First-principles data

DD-PBE0 run on SiGeO₄ (Pnc2, no. 30) finished: calculated smallest direct gap = 6.464 eV
B1WC run on Ba₂ZnSeO₆ (Fm3̄m, no. 225) finished: calculated smallest direct gap = 1.228 eV
LDA run on MgZn₂S₂Se (Imm2, no. 44) finished: calculated smallest direct gap = 1.852 eV
r²SCAN run on Sr₂SbSnP (P2₁/m, no. 11), fixed Sr₂SbSnAs cell finished: calculated smallest direct gap = 0.902 eV
DSH run on ScBiOS₂ (Ima2, no. 46) finished: calculated smallest direct gap = 2.250 eV
r2SCAN0 run on chalcopyrite MgSiN₂, under 10 GPa pressure finished: calculated smallest direct gap = 6.066 eV; vs expt.: MgSiN2 (Pna21): smallest direct gap 6.35 eV (film, optical transmittance)
HSE06+D3(BJ) run on Hf₂SnSe₆ (R3̄, no. 148) finished: calculated smallest direct gap = 1.255 eV
B1WC run on Hg3Zn3Se4Te2 (Cm) finished: calculated smallest direct gap = 0.675 eV
optB86b-vdW run on InS (C2/m, no. 12) finished: calculated smallest direct gap = 0.816 eV; vs expt.: InS (orthorhombic, Pnnm): smallest direct gap 2.58 eV (single crystal, 10 K, optical absorption)
HSE06 run on In₅Al₂Sb₇ (I4̄m2, no. 119) finished: calculated smallest direct gap = 0.743 eV, hole mass (harmonic mean over directions) = 0.098 m_e
LDA (VWN) run on B1 ZnO, -0.5% uniaxial strain parallel to [111] finished: calculated smallest direct gap = 2.304 eV; vs expt.: unstrained ZnO (P63mc): band gap 3.2 eV (300 K)
HSE06 run on Ga₄PAs₂Sb (P4̄m2, no. 115) finished: calculated smallest direct gap = 1.177 eV